PBEsol predicts that 2H-BaMnO3 (P63/mmc) (remark: not the ground state) has a largest on-site spin moment of 2.398 Bohr magnetons. Experiment gives BaMnO3 (P63/mmc) an ordered moment of 1.31 μB (for Mn, 1.7 K, neutron powder diffraction).